GGA-PBEsol predicts that CdTi (space group #129) has a cell volume per atom of 18.2 Å³/atom. In experiments on it, the volume is 18.88 Å³/atom (diffraction).

r²SCAN predicts that Zr2Co2Pd (space group Immm) has a formation enthalpy of -0.32 eV per atom.

HSE gives CaCe3Se4 (space group Cmmm) an average DOS within approximately ±0.4 eV of the Fermi level of 0.357 states/eV per atom, a spin polarization near the Fermi level of 2.33 % and a largest single-site spin moment (m_max) of 1.002 μB.

HSE gives F2La2SSe (space group #99) (1 + 1 superlattice) a calculated VBM–CBM gap of 2.14 eV.